According to LDA, a 2D sheet of rhombohedral BiI3 (1 layer thick) has an ionization potential of 6.6 eV. In experiments on BiI3 (R-3), the ionisation energy is 6 eV (film, ultraviolet photoelectron spectroscopy). At the PBE level, a neutral P vacancy defect in BP (I-4m2, #119) (+1.6% biaxial strain in the (001) plane, 32-atom supercell) shows a net spin moment of the cell of 0.998 μB and a largest spin moment on one atom of 0.092 μB. According to HSE06@PBE, monoclinic ZrO2 has a computed widest gap near the Fermi level of 5.566 eV and a computed gap between filled and empty levels of 5.566 eV. Experimentally, it has a band gap of 5.5 eV. At the r2SCAN+rVV10 level, a P atom occupying a Se lattice site in MoSSe (P-6m2, #187) (sublattice concentration 1/8) (remark: doubtful) shows a net spin moment of the cell of 0.124 μB and a largest spin moment on one atom of 0.020 μB.